DFT results

Formula  Symmetry  Case  expt.  Functional  Remark  Result
tetragonal RuSrNO2  P4/mmm  -  -  PET-OMat-S (machine-learned potential)  -  volume 12 Å³ per atom
Bi4PO4Cl  C2/m  -  -  DFT-LDA  doubtful: the gap is so narrow that the bands may be crossed or inverted  calculated smallest direct gap 0.125 eV
TiMoSe2S2  P-6m2  -1% biaxial strain in the (0001) plane  -  GFN1-xTB (tight binding)  doubtful: it relaxed to a cell whose proportions differ from the given one's by over 8%  energy relative to the unstrained cell 1.634 meV/atom; mean in-plane stress, positive in tension -1.526 GPa
InGaSe3  -  2D form  -  hybrid DFT (HSE06)  -  calculated smallest direct gap 0.863 eV
hcp magnesium metal  -  (11-20) biaxial strain, ε_∥ = -3.6%, ε_⊥ = 0  unstrained Mg (hcp, P63/mmc): highest zone-centre phonon = 7.23 THz (290 K, Γ3+ mode, from force-constant fit to measured phonon data)  DFT (PBE)  without LO-TO splitting  highest zone-center phonon 298 cm⁻¹
rhombohedral Zn5S4Se  R3m  -  -  DFT (PBEsol)  -  electron effective mass 0.15 electron masses
rhombohedral Nb3Ta2C5  R-3m  biaxially strained by -1% in the (0001) plane  -  PET-OMat-S (machine-learned potential)  -  volume 11 Å³ per atom
SnSSe  -  2D form  -  DFT (PBEsol)  doubtful  ionization energy 5.9 eV
Heusler Co2FeGe  Fm-3m  -  -  DFT (r2SCAN)  -  mean Fermi velocity 9.729 10⁵ m/s; largest spin moment on one atom 3.104 μB
monoclinic ZnMgO2  Cm  -  -  DFT (PBEsol)  -  hole mass (harmonic mean over directions) 0.843 m_e
SbAlAs2  P3m1  -  -  DFT (r2SCAN)  doubtful  density of states within about 0.2 eV of the Fermi level 0.135 states/eV per atom
cubic ReWPb2O6  Fm-3m  -  -  CHGNet 0.3.0 (machine-learned potential)  without LO-TO splitting  highest zone-center phonon 835 cm⁻¹
CuF2  -  sheet, on the lattice of AgF2  -  DFT (PBEsol)  -  mean distance to the nearest neighbour 1.947 Å; height between the outermost atoms 1.639 Å; mean distance from the Cu site to its 4 nearest neighbours 1.947 Å
hexagonal silicon pyrophosphate (SiP2O7)  P6_3/m  biaxially strained by -1% in the (0001) plane  unstrained SiP2O7 (P21/c): volume = 10.88 Å³/atom (diffraction)  PET-OMAD-S (machine-learned potential)  -  volume 12 Å³ per atom
trigonal VMo2Zr3N6  P3m1  -  -  SevenNet-l3i5 (machine-learned potential)  without LO-TO splitting  highest zone-center phonon 616 cm⁻¹
cubic neodymium orthoferrite (NdFeO3)  Pm-3m  pressure: 10 GPa  NdFeO3 (Pnma) at ambient pressure: ordered moment = 4.57 μB (for Fe, 43 K)  DFT (PBEsol)  not the ground state  density of states within about 0.2 eV of the Fermi level 1.665 states/eV per atom; spin polarisation near the Fermi level 56.98 %; largest spin moment on one atom 2.994 μB
WC-type vanadium mononitride  P-6m2  -  VN (rocksalt, Fm-3m): density = 6.04 g/cm³ (X-ray density)  DFT (PBEsol)  -  density 6.452 g/cm³; mean distance to the nearest neighbour 2.043 Å; lattice constant a 2.712 Å; lattice constant c 2.623 Å; mean distance from the V site to its 6 nearest neighbours 2.043 Å
LiVF5  C2/c  no spin  -  DFT (PBEsol)  -  lattice constant c 7.425 Å; density 2.885 g/cm³; mean distance to the nearest neighbour 1.836 Å
tetragonal SnRuPb2O6  P4/mmm  -  -  DFT (PBE)  -  lattice constant a 4.023 Å; lattice constant c 8.250 Å; density 9.082 g/cm³; mean distance to the nearest neighbour 2.178 Å
hexagonal Ga2Al2Cu7  P-6m2  uniaxial strain ε = +3% along [1-100]  -  DFT (PBE)  -  mean transverse strain -0.851 %
rhombohedral InBN2  R3m  -  -  DFT (PBE)  -  electron effective mass 0.18 electron masses
ScInAl2N4  Pm  -  -  DFT (PBE)  -  calculated smallest direct gap 2.113 eV
monoclinic RbCsBr8  Pc  -  -  PET-OMat-S (machine-learned potential)  -  lowest optical phonon at the zone centre (negative if imaginary) 14.79 cm⁻¹
hexagonal Sn2NbTl  P6_3mc  -  -  DFT (PBEsol)  -  density of states within about 0.2 eV of the Fermi level 0.570 states/eV per atom